La2Pd3Zn6 in P-62m, (10-10) facet, 13.2 Å thick / r2SCAN / vacuum work function: 3.56 eV
MoCo2Al in P4/mmm, (110) facet, 3.8 Å thick / PBEsol / density of states within about 0.2 eV of the Fermi energy: 1.164 states/eV per atom
RbBe2F5 in C2, neutral H interstitial, 32-atom cell / HSE06 / calculated largest energy gap near the Fermi level: 6.169 eV / calculated occupied-unoccupied gap: 6.169 eV / total magnetization of the cell: 1 Bohr magnetons
Pt2Al3 in P-3m1, Ga substituting for Al (6-fold site), 1 in 27 / HSE06 / density of states within about 0.4 eV of the Fermi energy: 0.158 states/eV per atom
CsRbAg6Te2S2 in Cm / MACE-MPA-0 (machine-learned potential) / B0: 12 GPa
Ti4RuFe3 in P4/mmm, (110) facet, 8.4 Å thick / SevenNet-0 (machine-learned potential) / surface energy: 1.84 J m⁻²
Al5PAs2Sb2 in R3m, point defect V_Al^0 (site 4 of 5), 70 atoms per supercell / HSE06 (remark: doubtful) / total magnetization of the cell: 1 Bohr magnetons
La5Si3O in P63/mcm, B substituting for O, 1 in 4 / HSE06 / density of states within about 0.4 eV of the Fermi energy: 0.410 states/eV per atom
MgHf4In5 in P4/mmm, point defect O_i^0, 40 atoms per supercell / PBEsol / density of states within about 0.4 eV of the Fermi energy: 0.552 states/eV per atom
Pt5Al in P4/mmm, (110) facet, 9.8 Å thick / r2SCAN+rVV10+SOC (remark: doubtful: it includes the strain energy of another functional's geometry) / surface energy: 2.31 J m⁻²
Ti3NiS6 in P-31c, point defect Hf_Ti (site 2 of 2), site fraction 1/12 / OFR2 / density of states within about 0.4 eV of the Fermi energy: 0.448 states/eV per atom
In3GaAs2SbP in C2 / HSE06 / calculated electronic band gap: 0.62 eV
Y3PdNiCuAl3 in P3, point defect Ni_i^0, 27 atoms per supercell / PBEsol / density of states within about 0.4 eV of the Fermi energy: 0.656 states/eV per atom
ZnCr2SnO6 in R3 / PBEsol+DMFT / largest screened d-shell local moment in the paramagnetic phase: 2.932 Bohr magnetons / max. instantaneous d moment: 3.064 Bohr magnetons
Mo2CrRuN4 in P3m1, (11-20) facet, 5.6 Å thick / LDA / vacuum work function: 4.54 eV
Fe3Co2Pd in P4/mmm / r2SCAN / V/N: 12.2 Å3/atom
ordered Ga0.4Al0.6P in C2, (100) facet, 8.6 Å thick / PET-OMAD-S+D3(BJ) (machine-learned potential) / surface energy: 1.75 J m⁻²
Sr2AlGeAs in P-1, neutral Ge-on-Al antisite, 30-atom cell, from the pure elements / PBEsol / formation energy E_f: 0.37 eV
D024 TiPt3, point defect Bi_Pt (site 1 of 2), site fraction 1/24 / r2SCAN+SOC / density of states within about 0.4 eV of the Fermi energy: 0.572 states/eV per atom
MgYAu4Zn2 in R-3m, (11-20) facet, 4.5 Å thick / MACE-MPA-0 (machine-learned potential) / surface energy: 0.77 J m⁻²
ordered Hg0.25Zn0.75Se in P3m1, (11-20) facet, 10.1 Å thick / optB88-vdW / conduction band minimum below the vacuum level: 4.33 eV
MgAl2Se4 in R-3m, isolated sheet, layer count 1 / HSE06+D3 / avg. NN distance rNN: 2.388 Å / thickness between the outermost atoms: 9.525 Å / unit-cell parameter a: 3.866 Å
MgSc2Br6 in C2/m / r2SCAN+D3(BJ) / V/N: 26.4 Å3/atom
fluorite neptunium(IV) oxide / r2SCAN / calculated electronic band gap: 0.56 eV [measured: NpO2 (Fm-3m): optical gap 2.85 eV (give or take 0.1, at room temperature, by optical absorption, on an epitaxial film)]